At the r2SCAN level, Sc2ZrO in P63/mmc shows an a-axis lattice constant of 3.194 angstrom, a length of lattice vector c of 15.83 angstrom, a ρ of 4.681 g/cm^3, an average nearest-neighbor distance of 2.491 angstrom and a mean bond length at the Zr site for 12-fold coordination of 3.214 angstrom.
At the r2SCAN level, Co3Nb2Si in P6_3/mmc shows an a-axis lattice constant of 4.819 angstrom, a length of lattice vector c of 7.493 angstrom, a ρ of 8.611 g/cm^3, an average nearest-neighbor distance of 2.465 angstrom and a mean bond length at the Si site for 6-fold coordination of 2.349 angstrom.
According to r2SCAN, D019 Ti3Sn in P63/mmc has an a-axis lattice constant of 5.891 angstrom, a length of lattice vector c of 4.752 angstrom, a ρ of 6.099 g/cm^3, an average nearest-neighbor distance of 2.916 angstrom and a mean bond length at the Ti site for 12-fold coordination of 2.932 angstrom. In experiments on Ti3Sn (P63/mmc), a = 5.93, c = 4.77 Å (DO19) and the density is 6 g/cm³.
At the r²SCAN+rVV10 level, a 2D sheet of At2Pb (2L, θ = 0°, At aligned over a deeper At atom) shows an a-axis lattice constant of 4.615 angstrom, an average nearest-neighbor distance of 3.317 angstrom, a vertical distance between the top and bottom atoms of 11.24 angstrom and a center-to-center interlayer distance of 7.287 angstrom.
According to r²SCAN+rVV10, MnPtSe4 in C2/m has an a-axis lattice constant of 12.64 angstrom, a lattice constant b of 3.672 angstrom, a length of lattice vector c of 6.311 angstrom, a ρ of 7.374 g/cm^3, an average nearest-neighbor distance of 2.505 angstrom and an interaxial angle β in the conventional cell of 119.5 °.
According to HSE06+D3, a 2D sheet of HISeZr (bilayer, parallel stacking, Se over Zr) has an a-axis lattice constant of 3.668 angstrom, a vertical distance between the top and bottom atoms of 11.05 angstrom and a center-to-center interlayer distance of 7.252 angstrom.
According to r2SCAN, Lu3PbC in Pm-3m has an a-axis lattice constant of 4.765 angstrom, a ρ of 11.42 g/cm^3, an average nearest-neighbor distance of 2.580 angstrom and a mean bond length at the Pb site for 12-fold coordination of 3.369 angstrom.
At the r2SCAN level, zinc-blende GeSi in F-43m shows an a-axis lattice constant of 5.544 angstrom, a ρ of 3.927 g/cm^3, an average nearest-neighbor distance of 2.400 angstrom and a mean bond length at the Ge site for 4-fold coordination of 2.400 angstrom.
According to r2SCAN, Co3MoNi4 in I4/mmm has an a-axis lattice constant of 3.484 angstrom, a length of lattice vector c of 14.74 angstrom, a ρ of 9.423 g/cm^3, an average nearest-neighbor distance of 2.464 angstrom and a mean bond length at the Ni site for 12-fold coordination of 2.511 angstrom.
At the r2SCAN level, Hf4Pd in I4/mmm shows an a-axis lattice constant of 3.209 angstrom, a length of lattice vector c of 19.94 angstrom, a ρ of 13.26 g/cm^3, an average nearest-neighbor distance of 2.953 angstrom and a mean bond length at the Pd site for 12-fold coordination of 2.983 angstrom.
According to HSE06+D3, a 2D sheet of Bi2Po3 (bilayer, 180° twist, Po on top of Po) has an a-axis lattice constant of 4.445 angstrom, an average nearest-neighbor distance of 3.162 angstrom, a vertical distance between the top and bottom atoms of 19.29 angstrom and a center-to-center interlayer distance of 11.55 angstrom.
At the r²SCAN+rVV10 level, 2H-WTe2 in P63/mmc shows an a-axis lattice constant of 3.545 angstrom, a length of lattice vector c of 14.24 angstrom, a ρ of 9.408 g/cm^3, an average nearest-neighbor distance of 2.726 angstrom and a mean bond length at the W site for 6-fold coordination of 2.726 angstrom. In experiments on WTe2 (Pmn21), the density is 9.43 g/cm³.
According to r2SCAN, AgCd5 in P4/mmm has an a-axis lattice constant of 3.080 angstrom, a length of lattice vector c of 13.16 angstrom, a ρ of 8.909 g/cm^3, an average nearest-neighbor distance of 3.026 angstrom and a mean bond length at the Ag site for 12-fold coordination of 3.009 angstrom.
According to r2SCAN, Au5Sn in R32 has an a-axis lattice constant of 5.130 angstrom, a length of lattice vector c of 14.52 angstrom, a ρ of 16.61 g/cm^3, an average nearest-neighbor distance of 2.930 angstrom and a mean bond length at the Au site for 12-fold coordination of 2.962 angstrom. Measurements on it find a = 5.092, c = 14.333 Å (diffraction) and a density of 16300 kg/m³ (ζ').
At the PBEsol level, FePdNi2 in P4/mmm shows an a-axis lattice constant of 3.629 angstrom, a length of lattice vector c of 3.582 angstrom, a ρ of 9.846 g/cm^3, an average nearest-neighbor distance of 2.549 angstrom and a mean bond length at the Pd site for 12-fold coordination of 2.555 angstrom.
According to r2SCAN, Hf2NZr in Cmmm has an a-axis lattice constant of 4.860 angstrom, a lattice constant b of 9.082 angstrom, a length of lattice vector c of 3.200 angstrom, a ρ of 10.87 g/cm^3, an average nearest-neighbor distance of 2.236 angstrom and a mean bond length at the Zr site for 2-fold coordination of 2.430 angstrom.
At the r2SCAN level, NaCuZrS3 in Cmcm shows an a-axis lattice constant of 3.704 angstrom, a lattice constant b of 12.92 angstrom, a length of lattice vector c of 9.778 angstrom, a ρ of 3.888 g/cm^3, an average nearest-neighbor distance of 2.434 angstrom and a mean bond length at the Na site for 6-fold coordination of 2.989 angstrom. In the lab, it shows a = 3.688, b = 12.838, c = 9.726 Å (single crystal, single-crystal X-ray diffraction, on the paper's own axes).
According to r2SCAN, YCu3P2 in P-3m1 has an a-axis lattice constant of 3.954 angstrom, a length of lattice vector c of 6.595 angstrom, a ρ of 6.351 g/cm^3, an average nearest-neighbor distance of 2.457 angstrom and a mean bond length at the P site for 3-fold coordination of 2.343 angstrom.
At the r2SCAN level, SnV in P6/mmm shows an a-axis lattice constant of 5.439 angstrom, a length of lattice vector c of 4.622 angstrom, a ρ of 7.136 g/cm^3, an average nearest-neighbor distance of 2.744 angstrom and a mean bond length at the Sn site for 6-fold coordination of 2.769 angstrom.
At the r2SCAN level, Cr2V in I4/mmm shows an a-axis lattice constant of 2.862 angstrom, a length of lattice vector c of 8.649 angstrom, a ρ of 7.264 g/cm^3, an average nearest-neighbor distance of 2.462 angstrom and a mean bond length at the Cr site for 8-fold coordination of 2.474 angstrom.
At the r2SCAN level, IrMgTiZn in F-43m shows an a-axis lattice constant of 6.229 angstrom, a ρ of 9.062 g/cm^3, an average nearest-neighbor distance of 2.697 angstrom and a mean bond length at the Ti site for 8-fold coordination of 2.697 angstrom.
According to PBEsol, CCoMgRu2 in P4/mmm has an a-axis lattice constant of 4.013 angstrom, a length of lattice vector c of 3.739 angstrom, a ρ of 8.202 g/cm^3, an average nearest-neighbor distance of 2.099 angstrom and a mean bond length at the Ru site for 2-fold coordination of 2.006 angstrom.
At the HSE06 level, ferroelectric lithium tantalate shows an a-axis lattice constant of 5.139 angstrom, a length of lattice vector c of 13.78 angstrom, a ρ of 7.455 g/cm^3, an average nearest-neighbor distance of 1.936 angstrom and a mean bond length at the Li site for 6-fold coordination of 2.163 angstrom. In the lab, LiTaO3 (R3c) shows a = 5.143, c = 13.756 Å (single crystal) and a density of 7.45 g/cm³ (3m, single crystal).
According to HSE06+D3, a 2D sheet of Ca2In2S5 (bilayer, parallel stacking, S over In) has an a-axis lattice constant of 4.010 angstrom, an average nearest-neighbor distance of 2.544 angstrom, a vertical distance between the top and bottom atoms of 29.44 angstrom and a center-to-center interlayer distance of 16.30 angstrom.